Simulation summary

- Ag2CuGaF6 in C2/m, No. 12: r2SCAN+D4 volume 13 Å³/atom
- Sr2CuRuFe2Si4 in C222, No. 21: DFT (PBEsol) (remark: doubtful) volume 17 Å³/atom
- Mo2Cr3Fe in R-3m, No. 166, at 8 GPa: HSE06 hybrid DFT volume 12 Å³/atom
- ZrZn2Ga in I4/mmm, No. 139: DFT (PBEsol) volume 16 Å³/atom
- CuAu-ordered Ga0.5Al0.5As in P-4m2, No. 115: DFT (PBEsol) volume 23 Å³/atom
- Cd4Zn3S5Te2 in R3m, No. 160, -0.5% biaxial strain in the (0001) plane: DFT (PBEsol) volume 24 Å³/atom
- Sc2AlN3 in I4/mmm, No. 139, +1% biaxial strain in the (001) plane: HSE06 hybrid DFT volume 11 Å³/atom
- IrPd in R-3m, No. 166: DFT (PBEsol) volume 14 Å³/atom
- Cu3SbSe4 in P-43m, No. 215: r2SCAN meta-GGA volume 23 Å³/atom; vs observed: Cu3SbSe4 (I-42m): volume 22.59 Å³/atom (diffraction)
- InAlBSb3 in Cm, No. 8: DFT (PBEsol) volume 27 Å³/atom
- LaRh2PtB in P4/mmm, No. 123: r2SCAN meta-GGA volume 16 Å³/atom
- 2H-TaS2 in P63/mmc, No. 194, -1.5% uniaxial strain along [1-100]: r2SCAN+D3(BJ) volume 19 Å³/atom; vs observed: unstrained TaS2 (P63/mmc): volume 19.18 Å³/atom (diffraction)